| Formula | Symmetry | System | Theory | Remark | Computed band gap [eV] | lab value |
|---|---|---|---|---|---|---|
| Ga2AsBi | P3m1 | -2% uniaxial strain along [1-100] | PBEsol | - | 0.00 | - |
| In2VPO8 | Amm2 | +3.6% biaxial strain in the (001) plane, other dimensions held | HSEsol | - | 4.18 | - |
| Li-Pt-Au-Cd compound LiPt4Au2Cd | Pmmm | - | PBEsol | - | 0.00 | - |
| bismuth telluride (Bi2Te3) | R-3m | +1.2% biaxial strain in the (0001) plane | PBE+D3 | - | 0.16 | unstrained Bi2Te3 (rhombohedral tetradymite, R-3m): band gap = 0.15 eV (spectroscopy) |
| HfSiO4 | P-3m1 | at 1 GPa | HSE06@PBE | - | 5.43 | HfSiO4 (amorphous) at ambient pressure: band gap = 6.0 eV |
| Zn2SSe | P-4m2 | -1% uniaxial strain along [100] | HSE06@PBE | - | 2.71 | - |
| AlN | Fm-3m | -3% biaxial strain in the (110) plane | RPBE | - | 4.14 | unstrained AlN (wurtzite, P63mc): band gap = 6.23 eV |
| magnesium zinc selenide (MgZn2Se3) | Pmm2 | - | HSE06@PBE | - | 2.46 | - |
| Sn3GeO8 | Immm | - | HSE06@PBE | - | 2.35 | - |
| GaBP2 | P3m1 | +0.8% biaxial strain in the (0001) plane | HSE06@PBE | - | 1.11 | - |
| Na4Zn4AsP3 | P-43m | - | HSE06@PBE | - | 0.96 | - |
| Ge4SSe2Te | Pm | - | HSE06@PBE | - | 1.04 | - |
| NbMoSe3Te | P3m1 | - | r2SCAN | - | 0.00 | - |
| SnPtS2Se2 | P2/m | - | r2SCAN | - | 0.44 | - |
| Ge2GaSbTe5 | Cm | - | PBEsol | doubtful: this method may have relaxed the cell to another structure than the given one | 0.00 | - |
| magnesium iodide (MgI2) | R-3m | -2.4% biaxial strain in the (0001) plane | GW (G0W0 from PBE) | - | 4.72 | - |
| wurtzite ZnO | P6_3mc | -1.5% biaxial strain in the (0001) plane | HSE06@PBE | - | 2.57 | unstrained ZnO (adamantine, P63mc): band gap = 3.3 eV (300 K) |
| MgSiNSb | P3m1 | +2% uniaxial strain along [0001], other dimensions held | HSE06 | - | 0.69 | - |
| MoSeTe | P3m1 | - | PBE0@PBE | - | 1.25 | - |
| Sr2OBr2 | Cmmm | - | HSE06@PBE | - | 4.71 | - |
| InAlAsP | Pmm2 | +1% uniaxial strain along [100] | PBE0@PBE | - | 2.26 | - |
| Mg3Zn5O8 | P3m1 | P3m1 order with 38% unlike pairs | HSE03 | - | 2.79 | - |
| Ga4SeS3 | - | two-dimensional (2D) nanosheet, +1.6% uniaxial strain in its plane, at right angles to a shortest lattice vector | PBEsol | - | 2.21 | - |
| NaNbO3 | Pm-3m | - | PBE | - | 1.64 | optical gap = 3.29 eV (cubic, powder, polymerised gel synthesis, UV-visible absorption) |